Simulation summary

* HgF2 in Fm-3m, -1.6% uniaxial strain along [111]: r2SCAN (remark: doubtful) calculated E_gap 1.38 eV
* NaCl-type SrSe: HSE06@PBE calculated E_gap 3.08 eV; vs experimental value: band gap 3.81 eV (NaCl type, single crystal, 2 K, indirect, X conduction band to Γ valence band)
* BaCu2S2 in I4/mmm, No. 139: PBEsol calculated E_gap 0.38 eV; vs experimental value: BaCu2S2 (α, Pnma): band gap 2.3 eV
* zinc-blende ZnSe: PBEsol calculated E_gap 1.23 eV; vs experimental value: band gap 2.82 eV (zincblende, direct)
* In2AlAs3 in P-3m1, No. 164: HSE03 calculated E_gap 0.00 eV
* cubic BP, -2% uniaxial strain parallel to [111]: PBE calculated E_gap 1.03 eV; vs experimental value: unstrained BP (F-43m): band gap 2.0 eV (300 K)
* rock-salt MgS in Fm-3m: HSE06@PBE calculated E_gap 3.88 eV
* GaAlAs2 in P3m1, No. 156, +2.4% uniaxial strain parallel to [0001]: LDA calculated E_gap 0.46 eV
* loellingite FeAs2, at p = 10 GPa: HSE06 calculated E_gap 1.27 eV; vs experimental value: FeAs2 (marcasite/loellingite type, Pnnm) at ambient pressure: band gap 0.2 eV (300 to 550 K, thermal gap, from slope Eg/2kT, resistivity vs temperature)
* B3 AlP: revPBE+D3 calculated E_gap 1.63 eV; vs experimental value: band gap 2.5 eV
* CaAl2Si2-type BaMg2As2: HSE06@PBE calculated E_gap 1.69 eV
* CaPb3 in Pm-3m: PBE+D3(BJ) calculated E_gap 0.00 eV; vs experimental value: band gap 0 eV (L1_2, a metal, no gap)
* perovskite KTaO3, at p = 15 GPa: HSE06@PBE calculated E_gap 4.05 eV; vs experimental value: KTaO3 (perovskite, Pm-3m) at ambient pressure: band gap 3.5 eV (approximate)
* 3C-SiC, -1.6% uniaxial strain parallel to [110]: PBE0 calculated E_gap 3.02 eV; vs experimental value: unstrained SiC (3C, F-43m): band gap 2.39 eV
* Hf2TiC2N in P-3m1, No. 164: PBE calculated E_gap 0.00 eV
* rock-salt PbS, at p = 3 GPa: LAK calculated E_gap 1.12 eV; vs experimental value: PbS (Fm-3m) at ambient pressure: band gap 0.42 eV (300 K)